First-principles data

[rMGGAC] Nb-Mn-In compound NbMnIn (P6_3/mmc): computed energy band gap = 0.00 eV
[PBEsol] MgCu2GeSe4 (I-4): computed energy band gap = 0.15 eV
[r2SCAN] Ga2As2Se3Te3 (P2/m), ε_[010] = +0.5%, uniaxial: computed energy band gap = 0.00 eV
[HSE06] Ti2Cr6C4AsP3 (Cm), on the lattice of Ti2V6C4AsP3: computed energy band gap = 0.00 eV
[B3LYP] Sr4As2O (I4mm): computed energy band gap = 2.32 eV
[r2SCAN] Pb2FeNbO6 (lead iron niobium oxide) (Fm-3m), ε_[110] = +2.4%, uniaxial (remark: not the ground state): computed energy band gap = 0.97 eV [experiment: unstrained PbFe0.5Nb0.5O3 (perovskite, Cm): band gap = 2.55 eV (powder, UV-Vis spectroscopy)]
[vdW-DF] Ga7P2As2Sb3 (R3m): computed energy band gap = 0.00 eV
[PBEsol+DMFT] Ni, biaxial ε∥ = +0.5%, (110) plane: computed energy band gap = 0.00 eV [experiment: unstrained Ni (Fm-3m): band gap = 0 eV (a metal, no gap)]
[LDA] PbTe (lead telluride) (P6_3/mmc), ε_[0001] = -2%, uniaxial: computed energy band gap = 0.00 eV [experiment: unstrained PbTe (Fm-3m): band gap = 0.3 eV (approximate)]
[B1WC] K2MgGeS4 (I-42m): computed energy band gap = 4.09 eV
[rVV10] In4SSeTe4 (Cm): computed energy band gap = 0.00 eV
[BEEF-vdW] Ba-Ni-Zn compound Ba6NiZn (P-31c): computed energy band gap = 0.00 eV